| compound | space group | observed | functional | average volume per atom [Å^3/atom] |
|---|---|---|---|---|
| FeTa2B2 | P4/mbm | - | DFT-r2SCAN | 11.3 |
| Zn2NaKSb2 | P-3m1 | - | DFT-r2SCAN | 28.4 |
| AlEu2F7 | P-1 | - | DFT-PBE | 14.8 |
| Hf2Zr3Sn3 | P63/mcm | - | DFT-r2SCAN | 22.4 |
| MgTlPS4 | C2/m | - | r²SCAN+rVV10 | 23.4 |
| CuS (copper monosulfide) | R-3m | CuS (P63/mmc): volume 16.82 Å³/atom (55 K, diffraction) | DFT-r2SCAN | 16.8 |
| ScWN3 | R3c | - | DFT-r2SCAN | 11.6 |
| K2SrC2O6 | R-3m | - | r²SCAN+rVV10 | 14.6 |
| W2Ta3Si3B | P6_3/mcm | - | DFT-r2SCAN | 14.0 |
| Ti4Ca3F22 | P2 | - | r²SCAN+U | 16.5 |
| PdCl3 (palladium trichloride) | Immm | - | r²SCAN+rVV10 | 21.5 |
| Rb2MnF6 | Fm-3m | volume 16.64 Å³/atom (diffraction) | DFT-PBE | 18.4 |
| Cs2IrH5 | P4/mmm | - | DFT-r2SCAN | 20.1 |
| Mo2W2Na3O13 | I4/mmm | - | DFT-r2SCAN | 12.0 |
| O3-NaTiS2 | R-3m | volume 17.87 Å³/atom (diffraction) | r²SCAN+rVV10 | 18.1 |
| Li3AsO4 (lithium arsenate) | Pmn2_1 | - | DFT-r2SCAN | 10.4 |
| orthorhombic TiY2O5 | Pnma | - | r²SCANh | 13.3 |
| delafossite NbCuN2 | - | - | DFT-HSE06 | 12.3 |
| Cr2ZnF12 | R-3 | - | r²SCAN+U | 12.4 |
| MgTi6Al | P-6m2 | - | DFT-r2SCAN | 17.4 |
| ordered In0.5Al0.5F2 | P4/mbm | - | DFT-r2SCAN | 13.7 |
| LaBr3 | P63/mmc | LaBr3 (P63/m): volume 30.98 Å³/atom (diffraction) | r²SCAN+D4 | 41.3 |
| Os2SmSi2 | I4/mmm | - | DFT-r2SCAN | 17.1 |
| Zn2SiS4 | Pmn2_1 | - | r²SCAN+rVV10 | 20.3 |
| K3SbO4 | P2/c | - | DFT-PBE | 17.0 |
| Mn(OH)3 | Cc | - | r²SCAN+rVV10 | 7.7 |
| BaMg2Sn2 | P4/nmm | - | DFT-r2SCAN | 29.2 |
| NiUSi | Pnma | - | DFT-r2SCAN | 16.8 |
| LiEu2CuN2 | P42/mnm | - | DFT-r2SCAN | 16.2 |
| Be4AlPS4 | P21 | - | DFT-PBE | 15.8 |
| Nb3I7 | P-1 | - | r²SCAN+D4 | 34.5 |
| Ti4ScS4 | Cm | - | DFT-r2SCAN | 17.4 |